crystal  space group  case  functional  remark  result  experiment
ordered Mg₀.₃₇₅Zn₀.₂₅Cd₀.₃₇₅S  Pm  -  LDA  -  cell volume per atom 21.8 Å³ per atom  -
HfZrNbN3  I4mm  (110) surface, 6.7 Å film  PW91  -  density of states within about 0.2 eV of the Fermi energy 0.444 states/eV per atom  -
ordered Mg₀.₂Zn₀.₄Cd₀.₄O  Cm  -  PBEsol  -  E_form -1.53 eV/atom  -
tetragonal γ-lithium metaaluminate  -  -  PBE  -  cell volume per atom 10.7 Å³ per atom  volume 10.43 Å³/atom (345 K, diffraction)
3R-silver indium oxide  -  Mg_In center, 14.3% Mg  PBE  doubtful  total spin moment per cell 0.000 Bohr magnetons; largest local magnetic moment (spin contribution) 0.000 Bohr magnetons  -
PdNi₂(101) surface  I4/mmm  7.7 Å film  LDA  -  calculated energy gap 0.00 eV  -
CsCl-type BeCo(110) surface  -  14.5 Å film  PBEsol  -  E_vac − EF 5.07 eV  -
Ga₂CS  R3m  v_Ga× center (3-fold site), 28-atom cell, from the pure elements  PBEsol+D3(BJ)  doubtful: it includes the strain energy of another functional's geometry  energy of formation 5.18 eV  -
LiNiOS  P3m1  -  BLYP  -  cell volume per atom 12.4 Å³ per atom  -
BeGeAs2  R3m  B substituting for Be, 1 in 7  RPBE+D3  -  density of states within about 0.4 eV of the Fermi energy 0.117 states/eV per atom  -
PdNi  R-3m  -  LDA  -  net magnetization 0.53 μB per atom  -
ordered CrTa₀.₅Nb₀.₅Se₄  Pm  -  PBE  -  net magnetization 0.45 μB per atom  -
lonsdaleite (C)  P63/mmc  -  PBEsol  -  GH 532.6 GPa; Young's modulus (Voigt–Reuss–Hill average) 1147 GPa; C11 1217 GPa; C12 108.3 GPa; C13 19.18 GPa; C33 1337 GPa  C (diamond, Fd-3m): shear modulus 533.4 GPa, Young's modulus 1100 GPa (approximate value)
CsAg₂I₃  Cmcm  -  PBEsol  -  calculated widest band gap in the vicinity of the Fermi level 2.221 eV; calculated occupied-unoccupied gap 2.221 eV  -
ordered PbHf₀.₅Ti₀.₅O₃  Cm  v_O× center (next to 1 Hf), 30-atom cell  HSE06  -  calculated widest band gap in the vicinity of the Fermi level 1.626 eV; calculated occupied-unoccupied gap 1.516 eV  -
yttrium nickel borocarbide  I4/mmm  La_Y center, 1 in 5  PBEsol  -  substitutional energy 0.72 eV  -
ordered Si₀.₅Ge₀.₅  Pmma  Cuᵢ× center, 32-atom cell, Si-rich  PW91  doubtful: it includes the strain energy of another functional's geometry  energy of formation 1.84 eV  -
Si₃Ge₂Sn  P3m1  -  PET-OMat-S (machine-learned potential)  -  lowest optical phonon frequency at Γ (imaginary shown as negative) 51.47 cm-1  -
ordered Ga₀.₅Al₀.₅As₀.₇₅Sb₀.₂₅(11-20) surface  R3m  8.2 Å film  PBEsol  -  average nearest-neighbor distance ⟨dNN⟩ 2.465 Å; z_max − z_min of the slab's atomic positions 7.257 Å; shortest interatomic distance d_min 2.428 Å  -
aluminium(001) surface  Fm-3m  4.0 Å film  optB88-vdW  -  specific surface energy 0.99 J m-2  Al (Fm-3m): mean surface energy 0.98 J/m² (solid-vapor surface)
AlBN2  P3m1  under -2% of biaxial strain in the (0001) plane (on the ordered crystal's own axes)  LDA  -  calculated widest band gap in the vicinity of the Fermi level 3.460 eV; calculated occupied-unoccupied gap 3.460 eV  -
digold trioxide(010) surface  Fdd2  12.8 Å film  LDA  -  calculated energy gap 0.20 eV  -
IrPt₃Al₆  P3m1  v_Pt× center (site 2 of 3), 30-atom cell, from the pure elements  PBEsol  -  energy of formation 2.91 eV  -
W₂MoS₆  Cm  2D form, 2 layers  HSE06@PBE  doubtful  ionization energy 5.52 eV  -